TaNbC2 [P-3m1] by PW91 → density of states N(E) averaged over approximately E_F ± 0.4 eV 0.339 states/eV per atom
YH3O3 [P6_3] by GGA-PBE (remark: doubtful) → volume per atom 8.9 Å³ per atom [lab value: YH3O3 (P63/m): volume = 8.59 Å³/atom (diffraction)]
HfTi3O8 [P2], biaxially strained by +2% in the (001) plane by r²SCAN → volume per atom 11.0 Å³ per atom
SiSn [F-43m] by DFT-LDA (remark: doubtful: it includes the strain energy of another functional's geometry) → total energy with respect to the P3m1 structure 0.55 meV/atom
ZnSnO2 [P4mm] by PBEsol+D3(BJ) → lowest optical-branch frequency at the BZ center (negative for an imaginary mode) 147.5 cm⁻¹
NbSTe [P-3m1] by DFT-LDA → density of states N(E) averaged over approximately E_F ± 0.2 eV 0.594 states/eV per atom
PtNi2 [P-3m1] by AM05 → formation energy 0.03 eV/atom
InGa3N4 [P3m1], biaxially strained by -0.5% in the (0001) plane by PBE0@PBE → theoretical E_gap 2.27 eV [lab value: InGa3N4 (alloy, P63mc): band gap = 2.55 eV (film, 105 nm, 295 K, optical transmission)]
InAlP2 [P3m1], biaxially strained by -0.5% in the (0001) plane by GFN1-xTB (tight binding) → strain energy 0.516 meV/atom, mean in-plane stress σ_∥ (positive = tensile) -0.677 GPa
beta-tin Si [I41/amd] by GGA-PBE → density of states N(E) averaged over approximately E_F ± 0.2 eV 0.357 states/eV per atom, average electron speed at the Fermi level 12.65 10⁵ m/s, shear modulus (VRH average) 53.84 GPa, Young's modulus (Voigt–Reuss–Hill average) 138.3 GPa, total energy with respect to the C2/m structure 221.6 meV/atom, VRH Poisson's ratio 0.285 [lab value: Si (Fd-3m): Young's modulus = 162 GPa; Si (phase not stated): shear modulus = 66.5 GPa (isotropic average), Poisson's ratio = 0.22 (isotropic average)]
scheelite-type RbO4I by GGA-PBEsol (remark: doubtful: it includes the strain energy of another functional's geometry) → formation energy -0.79 eV/atom
copper chromium disulfide [P-3m1] by DFT-LDA → net magnetic moment μ 0.75 μB per atom
GeSn2ZnO4 [P4mm] by optB88-vdW → volume per atom 17.9 Å³ per atom
KAgBr2 [P-3m1], biaxially strained by -1.5% in the (0001) plane by GGA-PBE → theoretical E_gap 2.28 eV
Ge3SiO8 [Immm], -3.6% uniaxial strain along [100] by rigid-ion Morse (force field) → volume per atom 9.0 Å³ per atom
ScMn6Sn4Ge2 [P6/mmm] by SCAN → net magnetic moment μ 1.07 μB per atom